Calculated properties

crystal, space group, system, method, remark, result, observed
trigonal MgSn2I3Br3, P-31m, superlattice period 2 + 2, PET-OMat-S+D3(BJ) (machine-learned potential), -, formation enthalpy -1.08 eV atom⁻¹, -
InGaTe2, -, "sheet, two layers, parallel, Te over Ga", PBE+D3(BJ), -, lattice parameter along the a axis 4.182 Å; mean nearest-neighbor separation 2.690 Å; thickness excluding van der Waals radii 13.84 Å; centre-to-centre interlayer spacing 8.518 Å, -
SrPbPI, -, sheet, DFT-LDA, doubtful, E_vac − E_CBM 5.07 eV, -
Nb6InPt, Pm-3, 1 + 1 superlattice, GGA-PBEsol, -, mean density of states in a window of roughly ±0.4 eV centred on EF 1.130 states/eV per atom, -
4H-Au, P63/mmc, -, GGA-PBEsol, -, calculated VBM–CBM gap 0.00 eV, "Au (Fm-3m): band gap 0 eV (a metal, no gap)"
tetragonal Cu2TlInSe4, I-4, -, GGA-PBE, -, formation enthalpy -0.34 eV atom⁻¹, -
orthorhombic AlInGa2Sb4, P222, superlattice period 1 + 1, rSCAN, -, mean density of states in a window of roughly ±0.4 eV centred on EF 0.378 states/eV per atom, -
Ga2SeS, -, "sheet, bilayer, parallel stacking, S over Ga", DFT-LDA, doubtful, VBM depth below vacuum 5.47 eV, -
trigonal BAlSb2, P3m1, -, DFT-LDA, -, average volume per atom 22.7 Å^3/atom, -
Bi2SeTe2, -, sheet, PBE+D3(BJ), -, formation enthalpy -0.18 eV atom⁻¹, -
TaNbAsP, Pmm2, 4 + 4 superlattice, RPBE, -, average volume per atom 17.2 Å^3/atom, -
rhombohedral Ni3S2, -, -, GGA-PBE, -, calculated VBM–CBM gap 0.00 eV, "band gap 0 eV (a metal, no gap)"
cubic Ni2MnIn, Fm-3m, -, PW91, -, mean density of states in a window of roughly ±0.4 eV centred on EF 0.675 states/eV per atom; electron spin polarization in an energy window around EF -31.71 %; maximum local spin moment 3.453 μB, "ordered moment 3.7 μB (for Mn, 15 K, XMCD)"
ZrSnSe2S2, P3m1, 2 + 2 superlattice, PBE+D3(BJ), -, average volume per atom 23.7 Å^3/atom, -
orthorhombic CuGaSeS, I2_12_12_1, superlattice period 1 + 1, GGA-PBE, -, CBM effective mass 0.06 mₑ, -
tetragonal NaLaTi2O6, P4/mmm, -, DFT-LDA, doubtful, orientationally averaged effective hole mass (harmonic average) 1.182 mₑ, -
orthorhombic WTiO4, Cmmm, -, PET-OMAD-S (machine-learned potential), -, average volume per atom 10.7 Å^3/atom, -
PbSe, -, "sheet, two layers, turned 180°, Pb over Pb", rev-vdW-DF2, doubtful, E_vac − E_CBM 5.93 eV, -
GaSe, -, sheet, PBE+D3(BJ), -, formation enthalpy -0.51 eV atom⁻¹, -
tetragonal Co2NiPtCu4, P4mm, superlattice period 1 + 1, SCAN, -, total magnetic moment per atom 0.56 μB/atom, -
trigonal HfNbCN, P3m1, -, DFT-LDA, -, mean density of states in a window of roughly ±0.4 eV centred on EF 0.197 states/eV per atom, -
Si3CSn2, I-4m2, -, PET-OMAD-S (machine-learned potential), -, elastic constant C11 86.72 GPa; elastic constant C12 81.60 GPa; elastic constant C13 70.02 GPa; elastic constant C33 125.8 GPa; elastic constant C44 -40.80 GPa; frequency of the highest optical mode at Γ in the computed cell 476.3 cm^-1, -
PtSe2, -, "sheet, bilayer, parallel stacking, Se over Pt", PBE+D3(BJ), -, VBM depth below vacuum 5.15 eV, -
WSeTe, -, "sheet, bilayer, 180° twist, Se above a hollow site", r2SCAN+rVV10, doubtful, E_vac − E_CBM 3.38 eV, -
tetragonal LaCoNiGe2, P4/mmm, superlattice period 2 + 2, GGA-PBE, -, electron spin polarization in an energy window around EF 5.99 %, -
orthorhombic MoGeSi, Cmmm, -, PBEsol+SOC, -, mean density of states in a window of roughly ±0.4 eV centred on EF 0.185 states/eV per atom, -
monoclinic Al3P2As, Cm, -, PBEsol+D3(BJ), doubtful, CBM effective mass 0.32 mₑ, -
ZrTiSi2N4O2, P1, 2 + 2 superlattice, GGA-PBE, -, mass density 3.130 g cm⁻³; mean nearest-neighbor separation 1.735 Å; lattice parameter along the a axis 5.724 Å; b-axis length 5.725 Å; c 10.55 Å; average bond length from Zr to its 5 closest atoms 2.165 Å, -
tetragonal Fe6NiPt, P4/mmm, superlattice period 2 + 2, GGA-PBEsol, -, mean density of states in a window of roughly ±0.4 eV centred on EF 1.032 states/eV per atom; electron spin polarization in an energy window around EF -45.73 %; maximum local spin moment 2.745 μB, -
Cs2V2I3Br3, P-3m1, 2 + 2 superlattice, RPBE, not the ground state, maximum local spin moment 2.993 μB, -
orthorhombic In2GaAlP4, Pmm2, -, GGA-PBE, -, mass density 3.980 g cm⁻³; mean nearest-neighbor separation 2.444 Å; lattice parameter along the a axis 4.044 Å; b-axis length 8.088 Å; c 5.744 Å; average bond length from P to its 4 closest atoms 2.482 Å, -
orthorhombic FeWSi2, Amm2, -, MACE-MPA-0 (machine-learned potential), -, bulk modulus B 176 GPa, -